First-principles data

At the GGA-PBEsol level, Ga₂Mn₂Si [P3̄m1, No. 164] shows an orbital moment of the most magnetic element of 0.025 μB, a polycrystalline Poisson's ratio ν (Hill average) of 0.296, an isotropic aggregate VP of 5.731 km s⁻¹, a speed of sound (shear waves, polycrystal) of 3.084 km s⁻¹ and an elastic Debye temperature θD of 427.5 K.

According to GGA-PBEsol, Ga₆CoBa [P4/mmm, No. 123] (at 10 GPa) has a computed bandgap of 0.00 eV.

According to DD-r²SCANH, CdMgSSe [R3m, No. 160] (under uniaxial strain of -1.5% in the [0001] direction) has a computed bandgap of 2.94 eV.

At the MACE-MPA-0 (machine-learned potential) level, CuV₂ [Fmmm, No. 69] (+2.4% biaxial strain in (001), no Poisson relaxation) shows a strain energy of 14.85 meV/atom and an average in-plane stress (tensile positive) of 7.237 GPa.

At the r²SCAN+D3(BJ) level, C₁₄H₁₂Cl₆Si₂ [P1̄, No. 2] (at 1.5 GPa) shows an average electron effective mass of 1.87 mₑ.

According to HSE06@PBE, PbTlI₃ [Cmcm, No. 63] (+3.6% biaxial strain in (001), no Poisson relaxation) has a computed bandgap of 2.78 eV. In the lab, unstrained PbTlI3 (Cmcm) shows a band gap of 2.25 eV (single crystal).

At the MACE-MPA-0+D3(BJ) (machine-learned potential) level, Ga₄SeS₃ [Pm, No. 6] shows an average volume per atom of 22.8 Å³ per atom.

According to PET-OMat-S (machine-learned potential), CoMn₅ [Cmmm, No. 65] has a lowest q = 0 optical phonon frequency ν_opt (minus sign if imaginary) of 158.6 cm^-1.

At the MACE-MPA-0 (machine-learned potential) level, Hf₅Sb₄ [I4/m, No. 87] shows a GH of 29.25 GPa, an aggregate Young's modulus Y (VRH) of 72.01 GPa, a single-crystal elastic constant C11 of 72.92 GPa, a single-crystal elastic constant C12 of 43.37 GPa, a single-crystal elastic constant C13 of 23.56 GPa and a single-crystal elastic constant C33 of 76.23 GPa.

At the PBEsol+DMFT level, RhLaSi₂ [Cmcm, No. 63] (under uniaxial strain of -1% in the [010] direction) shows a computed bandgap of 0.00 eV. In experiments on unstrained RhLaSi2 (oC16 (CeNiSi2 type), Cmcm), the band gap is 0 eV (a metal, no gap).

At the SevenNet-l3i5 (machine-learned potential) level, Ni₃Co₄Cu [C2/m, No. 12] (remark: without LO-TO splitting) shows a highest Γ-point phonon frequency of 343 cm^-1.

According to optB86b-vdW+U, Mn₂Cl₂BrI [Cm, No. 8] (parallel (FM) spin order) has an average volume per atom of 26.6 Å³ per atom.